rhombohedral Al1 Mg2 N12 Ti9 in R3m by r²SCAN -> calculated band gap Eg 0.00 eV
rhombohedral As2 Mg1 Te4 in R-3m by HSE06 -> calculated band gap Eg 1.00 eV
trigonal Au1 Cu2 Se4 V1 in P-3m1 by HSE06 -> calculated band gap Eg 0.00 eV
monoclinic Ag2 Hg1 S2 Se2 Sn1 in C2 by HSE06 -> calculated band gap Eg 0.75 eV
cubic CdTe (cadmium telluride) in Pa-3 by HSE06 -> calculated band gap Eg 0.87 eV [measured: CdTe (phase not stated): band gap = 1.5 eV (bulk crystal)]
orthorhombic Ba1 Cu2 O4 in Cmmm by HSE06 -> calculated band gap Eg 2.67 eV
orthorhombic Ba1 F2 O3 W1 in Pmn21 by HSE06 -> calculated band gap Eg 5.53 eV
tetragonal Co1 Fe1 Pd2 in P4/mmm by r²SCAN -> calculated band gap Eg 0.00 eV
orthorhombic C1 F2 Li2 Mn1 O3 in Pbam by HSE06 -> calculated band gap Eg 5.71 eV
monoclinic Al2 Be1 N4 Si1 in Pc by r²SCAN -> calculated band gap Eg 5.75 eV
BaAg4Cd in P-6m2 by r²SCAN -> calculated band gap Eg 0.00 eV
BN in P-6m2 by TASK -> calculated band gap Eg 6.05 eV [measured: optical gap = 6.04 eV (deep-UV cryogenic micro-photoluminescence of the exciton)]
Ba15SrBi8Al8O48 in F-43m by HSE06 -> calculated band gap Eg 1.23 eV
K2PrSbS4 in P2/c by HSE06 (remark: 4f levels left out) -> calculated band gap Eg 1.84 eV
Hf3Co2Cu2Bi4 in P-4m2 by HSE06 -> calculated band gap Eg 0.15 eV
cubic NbF3 (niobium trifluoride) in Pm-3m by r²SCAN -> calculated band gap Eg 0.00 eV
triclinic Al1 Be4 F22 H4 In1 K3 N1 Na3 Tl3 in P1 by r²SCAN+rVV10 -> calculated band gap Eg 4.76 eV
tetragonal Be2 C9 Si8 in P-4m2 by HSE06 -> calculated band gap Eg 1.15 eV
tetragonal GeS2 (germanium disulfide) in I-42d by G0W0 with spin-orbit coupling -> calculated band gap Eg 4.22 eV [measured: GeS2 (phase not stated): band gap = 3.4 eV]
trigonal As2 Cs1 K1 Zn2 in P-3m1 by r²SCAN+rVV10 -> calculated band gap Eg 0.83 eV
monoclinic Ga2 O7 Pd2 in C2/m by HSE06 -> calculated band gap Eg 3.06 eV
monoclinic Ca1 Fe3 K1 Na3 O16 P4 in Pm by r²SCAN -> calculated band gap Eg 1.19 eV
tetragonal ordered ZnTe0.5S0.5 in I-42d by r²SCANh -> calculated band gap Eg 2.59 eV [measured: ZnTe0.5S0.5 (alloy): band gap = 2.36 eV]
tetragonal Ag1 As1 Ca2 Ge2 O12 Sc2 in I41/acd by r²SCAN -> calculated band gap Eg 2.92 eV